Computed values

1. Lu2AsPO8 [No. 119]: PBEsol mean electron effective mass 0.55 electron masses
2. CdSc4Zr [No. 123]: r2SCAN lattice constant a 3.238 Å, lattice constant c 13.49 Å, density 4.503 g/cm³, mean distance to the nearest neighbour 3.146 Å, mean distance from Cd to its 12 nearest neighbours 3.138 Å
3. Cu2Sb-type MnAlGe [No. 129], biaxial ε_∥ = -2%, (110) plane: LDA density of states within about 0.2 eV of the Fermi level 0.631 states/eV per atom, spin polarisation near the Fermi level -53.04 %, largest spin moment on one atom 1.834 μB, energy relative to the unstrained cell 10.17 meV/atom, mean in-plane stress, positive in tension -5.660 GPa [observed: unstrained MnAlGe (Cu2Sb type, P4/nmm): ordered moment = 1.7 μB (for Mn, M(I) site)]
4. K2Li2SeTe [No. 99], +1.2% strain applied along the [110] axis: PBEsol lowest optical phonon at the zone centre (negative if imaginary) 79.05 cm⁻¹, mean electronic relative permittivity 4.384, long-wavelength refractive index (mean over directions) 2.094
5. Li3Au3H4F2 [Cm]: HSE06 formation energy -0.85 eV per atom
6. LiO [P-6m2], at 4 GPa: PBEsol (remark: without LO-TO splitting) highest zone-center phonon frequency 849 cm⁻¹ [observed: LiO (P63/mmc) at ambient pressure: highest zone-centre phonon = 788 cm⁻¹ (powder, Raman)]
7. Ba2Mg2As2O [I4/mmm]: HSE06 bulk modulus 44 GPa
8. La3RuZn2 [No. 123], biaxial ε_∥ = -2.4%, (001) plane: HISS (remark: without LO-TO splitting) highest zone-center phonon frequency 145 cm⁻¹
9. Mg2BeZnS4 [No. 160]: r2SCAN (remark: doubtful) lattice thermal conductivity along the c axis at 300 K 5.044 W/(m K)
10. Nb4N5 [No. 87]: BLYP density of states within about 0.2 eV of the Fermi level 0.226 states/eV per atom
11. Pb3SnO6 [R-3]: HSE06 calculated band gap 1.73 eV
12. WMnFeAl [F-43m], +1% biaxial strain in the (001) plane: SevenNet-0 (machine-learned potential) energy relative to the unstrained cell 1.422 meV/atom, mean in-plane stress, positive in tension 1.832 GPa